Calculated properties

When B₆P₂AsSb₃ (space group P3m1, #156) (-1.6% biaxial strain in the (10-10) plane) is calculated with DFT (LDA), the calculated electronic band gap is 0.00 eV.
We ran DFT-PBEsol on NaCaLuH₆ (space group P-6, #174) and found that its orientationally averaged effective hole mass (harmonic average) is 1.413 m_0, its Hill-averaged shear modulus G_H is 39.46 GPa, its Young's modulus (Voigt–Reuss–Hill average) is 94.68 GPa, its elastic stiffness constant C11 is 96.32 GPa and its elastic stiffness constant C12 is 26.88 GPa.
We ran MACE-MPA-0 (machine-learned potential) on TiRu3C (space group Pm-3m) and found that its softest optical mode frequency at q = 0 (negative if unstable) is 63.33 cm⁻¹.
When MgAgCu (space group P4/nmm) is calculated with DFT-r2SCAN, the lattice constant a is 3.076 Å, the length of lattice vector c is 10.02 Å, the density is 6.855 g/cm3 and the average nearest-neighbor distance ⟨d_NN⟩ is 2.681 Å.
We ran r2SCAN+D3(BJ) on vanadyl arsenate (space group P4/nmm, #129) (remark: without LO-TO splitting) and found that its ω_max(Γ) is 1036 cm⁻¹.
We ran DFT-HSE06 on beta-molybdenum digermanide (+0.8% uniaxial strain along [001]) and found that its volume per atom is 14.9 Å³/atom. In the lab, unstrained MoGe2 (Pnma) shows a volume of 15.65 Å³/atom (diffraction).
When RuPd₃ (space group Pm-3m, #221) is calculated with DFT-r2SCAN, the electrical resistivity at 300 K is 8.2 μΩ cm.
When ordered GaP₀.₇₅As₀.₂₅ (space group P3m1, #156) is calculated with PBEsol+D3(BJ), the volume per atom is 20.7 Å³/atom.
When GaB3N3As (space group R3m) is calculated with HISS+SOC, the volume per atom is 9.0 Å³/atom.
We ran DFT-HSE06 on Ti₃CuAl₂ (space group Pm, #6) (remark: doubtful: it includes the strain energy of another functional's geometry) and found that its formation energy from the elements is -0.21 eV per atom.
When Mo₂Si (space group I4/mcm, #140) is calculated with PET-OMAD-S (machine-learned potential), the softest optical mode frequency at q = 0 (negative if unstable) is 163.3 cm⁻¹.
When Nb₂CSb MAX phase is calculated with DFT-HSE06, the calculated electronic band gap is 0.00 eV.
When PdAlO₂ (space group P6₃/mmc, #194) is calculated with DFT-PBEsol, the calculated electronic band gap is 0.00 eV.
We ran DFT-PBEsol on tetragonal SrNbO₃ and found that its volume per atom is 12.9 Å³/atom. As measured, SrNbO3 (Pnma) has a volume of 13.07 Å³/atom (diffraction).
When CaGeIn4O8 (space group R3m) is calculated with DFT-PBEsol, the lattice constant a is 6.665 Å, the length of lattice vector c is 15.05 Å, the density is 6.021 g/cm3 and the average nearest-neighbor distance ⟨d_NN⟩ is 2.053 Å.
We ran PET-MAD-S 1.6 (machine-learned potential) on SrPbWO6 (space group P312) and found that its volume per atom is 15.1 Å³/atom.